{"compound": "Ga2ZrSe4", "space_group": "P3m1", "method": "HSE06", "calculated direct band gap [eV]": 1.88, "calculated band gap with SOC [eV]": 1.01, "ρ_calc [g/cc]": 4.59, "formation energy with respect to competing phases [meV per atom]": 1}
{"compound": "Zn3K2Sb3", "space_group": "P6_3/mcm, #193", "system": "face: (0 0 1)", "method": "a learned potential, on slabs that it relaxed and DFT didn't", "weighted surface energy ⟨γ⟩ from the Wulff construction (slabs optimised with an ML potential, not with DFT) [J/m²]": 0.31, "fractional contribution of the dominant facet family to the Wulff surface area, using MLFF-relaxed rather than DFT-relaxed slabs [%]": 71, "flatness of the Wulff construction from slabs optimized with a machine-learned interatomic potential and not with DFT": 1.07, "Wulff shape elongation (MLIP-relaxed slabs, no DFT relaxation)": 1, "Wulff shape sphericity (MLIP-relaxed slabs, no DFT relaxation)": 0.94, "area fraction of {001} facets in the Wulff shape (MLIP-relaxed slabs, no DFT relaxation) [%]": 11}
{"compound": "M'-TaTmO4", "method": "HSE06", "remark": "4f levels left out", "calculated bandgap [eV]": 5.72}
{"compound": "Al2BeSiO6", "space_group": "Pmna, #53", "system": "(001) face", "method": "r2SCAN", "remark": "may be polar", "surface energy [J/m²]": 2.28}
{"compound": "BeIrTi2", "space_group": "F-43m, #216", "method": "r2SCAN", "volume [A^3/atom]": 13.6}
{"compound": "Nb8Si11As5", "space_group": "Pmm2, #25", "method": "r2SCAN", "ρ_calc [g/cc]": 6.20, "formation energy with respect to competing phases [meV per atom]": 39, "cohesive energy (E_coh) [eV atom⁻¹]": 5.45, "Fermi-level density of states [per eV per atom]": 0.24}
{"compound": "Ni3B", "space_group": "Pnma, #62", "method": "r2SCAN", "volume [A^3/atom]": 9.2, "measured": "volume 9.48 Å³/atom (293 K, diffraction)"}
{"compound": "VFeSi22O48", "space_group": "P1, #1", "method": "r2SCAN", "volume [A^3/atom]": 12.9}
{"compound": "defect chalcopyrite Al2CdSe4", "space_group": "I-4, #82", "system": "neutral V_Cd center", "method": "r2SCAN", "net magnetic moment of the vacancy supercell relative to the pristine supercell [μ_B]": 2}
{"compound": "ZnMgSe2", "space_group": "P-4m2, #115", "system": "(201) face", "method": "r2SCAN", "surface energy [J/m²]": 0.54}
{"compound": "SnRaO3", "space_group": "P6_3/mmc, #194", "method": "r2SCAN+rVV10", "ΔEf [eV atom⁻¹]": -2.46}
{"compound": "Al3GaB5", "space_group": "P-3m1, #164", "method": "r2SCAN", "ΔEf [eV atom⁻¹]": -0.01}
{"compound": "InCs2Br5", "space_group": "Pnma, #62", "method": "r2SCAN+rVV10", "volume [A^3/atom]": 36.2}
{"compound": "LaPtAuSn2", "space_group": "P21/m", "system": "(001) surface", "method": "r2SCAN", "surface energy [J/m²]": 0.90}
{"compound": "SiTe2", "space_group": "P2_1/c, #14", "system": "H_i center", "method": "the study of a defect (r2SCAN+rVV10, against HSE06's band edges)", "E_f(defect) at EF = (EV + EC)/2 for the most favorable chemical potentials [eV]": 1.71}
{"compound": "Ba2Si3O8", "space_group": "P2_1/c, #14", "method": "HSE06", "calculated direct band gap [eV]": 6.30}